DFT results

We ran DFT (PBE) on Nb₅C₂N₃ [Immm, No. 71] (biaxial ε_∥ = +2.4%, (001) plane) and found that its unit-cell edge length a is 3.215 Å, its lattice parameter b is 4.533 Å, its c-axis length is 15.53 Å, its density is 7.785 g/cm^3, its nearest-neighbor distance averaged over all atoms is 2.214 Å and its smallest first-neighbour distance of nitrogen is 2.230 Å.
We ran DFT (PBEsol) on TiTa [Cmmm, No. 65] (-0.8% [100] uniaxial strain) and found that its unit-cell edge length a is 3.203 Å, its lattice parameter b is 4.607 Å, its c-axis length is 4.611 Å, its density is 11.17 g/cm^3, its nearest-neighbor distance averaged over all atoms is 2.806 Å and its smallest first-neighbour distance of titanium is 2.806 Å.
When Tm2Mn12InSn11 [P-6m2] is calculated with DFT (PBE), the unit-cell edge length a is 5.435 Å and the c-axis length is 18.04 Å.
When NiTlFeO₄ [Pnma, No. 62] is calculated with PBE+U, the unit-cell edge length a is 9.784 Å, the lattice parameter b is 6.228 Å and the c-axis length is 5.403 Å.
We ran DFT (PBEsol) on Ti3Al [P63/mmc] and found that its unit-cell edge length a is 5.688 Å, its c-axis length is 4.607 Å, its density is 4.389 g/cm^3 and its nearest-neighbor distance averaged over all atoms is 2.798 Å. As measured, it has a = 5.77, c = 4.62 Å (DO19) and a density of 4.2 g/cm³.
When Mg₃ZnO₄ [Pm-3m, No. 221] (-1.2% [111] uniaxial strain) is calculated with DFT (PBEsol), the unit-cell edge length a is 4.218 Å, the density is 4.477 g/cm^3, the nearest-neighbor distance averaged over all atoms is 2.109 Å, the smallest first-neighbour distance of oxygen is 2.109 Å, the distance from oxygen to the furthest atom in its first coordination sphere is 2.109 Å and the average Poisson strain is 0.243 %.
When HfVO4 [Cmmm] is calculated with DFT (PBEsol), the unit-cell edge length a is 6.527 Å, the lattice parameter b is 6.590 Å, the c-axis length is 3.080 Å, the density is 7.356 g/cm^3, the nearest-neighbor distance averaged over all atoms is 1.951 Å and the smallest first-neighbour distance of oxygen is 1.912 Å.
When Tl₈C₄Te₂SeS [R3m, No. 160] (biaxial ε_∥ = +1%, (11-20) plane) is calculated with DFT (PBEsol), the unit-cell edge length a is 4.043 Å, the c-axis length is 86.45 Å, the density is 8.421 g/cm^3, the nearest-neighbor distance averaged over all atoms is 2.406 Å, the smallest first-neighbour distance of sulfur is 2.650 Å and the distance from sulfur to the furthest atom in its first coordination sphere is 2.844 Å.
We ran DFT (PBEsol) on Ga6As3PSb2 [P1] (+1.5% biaxial strain in the (001) plane) and found that its unit-cell edge length a is 7.172 Å, its lattice parameter b is 7.172 Å, its c-axis length is 7.037 Å, its density is 5.168 g/cm^3, its nearest-neighbor distance averaged over all atoms is 2.463 Å and its smallest first-neighbour distance of arsenic is 2.464 Å.
When SnS [Pnma, No. 62] (biaxial ε_∥ = -3%, (100) plane) is calculated with DFT (PBEsol), the unit-cell edge length a is 11.35 Å, the lattice parameter b is 3.867 Å, the c-axis length is 4.100 Å, the density is 5.564 g/cm^3, the nearest-neighbor distance averaged over all atoms is 2.629 Å and the smallest first-neighbour distance of sulfur is 2.629 Å. As measured, SnS (Pnma) has a = 11.4, b = 4.091, c = 4.21 Å (diffraction, on the paper's own axes). As measured, unstrained SnS (herzenbergite, Pnma) has a density of 5.22 g/cm³.
We ran DFT (PBE) on Hf6Ni16Si7 [Fm-3m] and found that its unit-cell edge length a is 11.40 Å. As measured, it has a = 11.39 Å (Th6Mn23 type (G phase)).
When Ga₂Al₄N₃Sb₃ [P3m1, No. 156] (at 2 GPa) is calculated with r2SCAN+rVV10, the unit-cell edge length a is 3.103 Å, the c-axis length is 24.52 Å, the density is 5.316 g/cm^3, the nearest-neighbor distance averaged over all atoms is 2.193 Å, the smallest first-neighbour distance of nitrogen is 1.861 Å and the distance from nitrogen to the furthest atom in its first coordination sphere is 2.073 Å.
When 3R-MoSe₂ (biaxial ε_∥ = +1%, (0001) plane) is calculated with rev-vdW-DF2, the unit-cell edge length a is 3.340 Å, the c-axis length is 19.33 Å, the density is 6.775 g/cm^3, the nearest-neighbor distance averaged over all atoms is 2.546 Å, the smallest first-neighbour distance of selenium is 2.546 Å and the distance from selenium to the furthest atom in its first coordination sphere is 2.547 Å. In the lab, unstrained MoSe2 (3R, R3m) shows a = 3.296 Å. In the lab, unstrained MoSe2 (hexagonal, P63/mmc) shows a density of 6.9 g/cm³ (298 K).
When La₂YLuO₆ [P3m1, No. 156] (at 3 GPa) is calculated with DFT (PBE), the unit-cell edge length a is 3.776 Å, the c-axis length is 11.77 Å, the density is 7.282 g/cm^3, the nearest-neighbor distance averaged over all atoms is 2.323 Å, the smallest first-neighbour distance of lutetium is 2.187 Å and the distance from lutetium to the furthest atom in its first coordination sphere is 2.231 Å.
We ran DFT (PBE) on Mn₃CoNi₄ [Cmmm, No. 65] (biaxial ε_∥ = -1.6%, (001) plane) and found that its unit-cell edge length a is 5.212 Å, its lattice parameter b is 13.34 Å, its c-axis length is 2.701 Å, its density is 8.111 g/cm^3, its nearest-neighbor distance averaged over all atoms is 2.492 Å and its smallest first-neighbour distance of cobalt is 2.479 Å.
We ran DFT (PBEsol) on Ga₄PAs₂Sb [Pm, No. 6] (biaxial ε_∥ = -1.5%, (100) plane) and found that its unit-cell edge length a is 7.045 Å, its lattice parameter b is 3.982 Å, its c-axis length is 6.911 Å, its density is 5.269 g/cm^3, its nearest-neighbor distance averaged over all atoms is 2.416 Å and its smallest first-neighbour distance of phosphorus is 2.344 Å.